DFT results

Zr6CdGa (space group Pm-3) by SevenNet-l3i5 (machine-learned potential) → longitudinal wave speed c$_{L}$ in a polycrystal 4.069 km/s, v$_{t}$ (polycrystal) 1.767 km/s, elastic Debye temperature θ$_{D}$ 213.3 K
HfTe (space group #62) by DFT (PBEsol) → volume 23.1 Å³ per atom
BaO$_{6}$PbW (space group #149) by AM05 → mean clamped-ion dielectric constant 4.910, long-wavelength index of refraction (isotropic average) 2.216
Sc2RuAl (space group Fm-3m) by DFT (PBEsol) → volume 17.3 Å³ per atom
Ca2InGaN2 (space group P4mm), at 3 GPa by r2SCAN meta-GGA → cell parameter a 3.564 Å, lattice parameter c 7.770 Å, theoretical density 4.925 g/cm^3, ⟨d$_{NN}$⟩ 2.087 Å
AlAsGa$_{3}$N$_{3}$ (space group #6), (001) plane strained biaxially by +1.2% by r2SCAN meta-GGA (remark: without LO-TO splitting) → highest optical phonon frequency at Γ 615 cm^-1
Bi$_{3}$K$_{3}$S$_{2}$Se$_{3}$Te (space group #8) by DFT (PBEsol) → K$_{0}$ 35 GPa
AuPd$_{3}$ (space group #139), (100) plane strained biaxially by -0.75% by PET-OMat-S (machine-learned potential) → softest optical mode frequency at q = 0 (negative if unstable) 117.4 cm^-1
Ti3Bi (space group Pm-3n) by DFT (PBEsol) → enthalpy of formation -0.18 eV per atom
In$_{2}$Na$_{4}$PSb (space group #38) by r2SCAN meta-GGA → softest optical mode frequency at q = 0 (negative if unstable) -28.48 cm^-1
Al$_{3}$Pt$_{5}$ (space group #65) by DFT (PBEsol) → N(E) within ~0.2 eV of E$_{F}$ 0.303 states/eV per atom, G$_{H}$ 83.55 GPa, polycrystalline Young's modulus (Hill) 223.1 GPa, Voigt-Reuss-Hill Poisson ratio ν$_{VRH}$ 0.335, longitudinal wave speed c$_{L}$ in a polycrystal 4.709 km/s, v$_{t}$ (polycrystal) 2.344 km/s
high-temperature hexagonal Al$_{2}$BaO$_{4}$, +1.5% axial strain in the [1-100] direction by rigid-ion Morse (force field) → volume 14.8 Å³ per atom; vs measured: unstrained Al2BaO4 (P6322): volume 14.82 Å³/atom (diffraction)
wurtzite AsB (space group #186) by DD-RSH-CAM → computed band gap 1.79 eV; vs measured: AsB (cubic (zinc blende), F-43m): band gap 1.82 eV (single crystal, 300 K, UV-visible absorption)
B$_{2}$La$_{2}$NiPdRh$_{4}$ (space group #139), -3% axial strain in the [001] direction by HSE06 hybrid DFT → computed band gap 0.00 eV
Mg$_{2}$S$_{3}$TeZn$_{2}$ (space group #156), at the lattice parameters of Cd$_{2}$Zn$_{2}$S$_{3}$Te by DFT (PBEsol) (remark: doubtful: the gap is so narrow that the bands may be crossed or inverted) → computed minimum direct energy gap 0.016 eV
OSe$_{2}$Zn$_{3}$ (space group #36) by DFT-LDA (remark: doubtful: it includes the strain energy of another functional's geometry) → mixing energy relative to ZnO and ZnSe in the P63mc structure 59.75 meV per atom
Ga$_{2}$InN$_{2}$Sb (space group #8) by r2SCAN meta-GGA → softest optical mode frequency at q = 0 (negative if unstable) 74.89 cm^-1
Al$_{4}$GaInTe$_{6}$ (space group #8) by r²SCAN+D3(BJ) → computed band gap 1.68 eV
BiGaO$_{6}$Zn$_{2}$ (space group #146) by HSE06 hybrid DFT → enthalpy of formation -1.30 eV per atom
La$_{2}$NbO$_{8}$Ta (space group #8) by r²SCAN+D3(BJ) (remark: doubtful) → reciprocal of the direction-averaged inverse hole effective mass 2.440 m_e
KN$_{3}$ (space group #166) by DFT (PBEsol) → reciprocal of the direction-averaged inverse hole effective mass 2.177 m_e, G$_{H}$ 4.41 GPa, polycrystalline Young's modulus (Hill) 12.24 GPa, Voigt-Reuss-Hill Poisson ratio ν$_{VRH}$ 0.390, longitudinal wave speed c$_{L}$ in a polycrystal 3.806 km/s
Ba$_{2}$H$_{2}$I$_{2}$OS (space group #8) by vdW-DF2 → elastic Debye temperature θ$_{D}$ 146.3 K
Ba2HfTaO6 (space group Fm-3m) by DFT (PBEsol) → K$_{0}$ 182 GPa
CN$_{4}$Nb$_{5}$ (space group #187) by DFT (PBEsol) → K$_{0}$ 326 GPa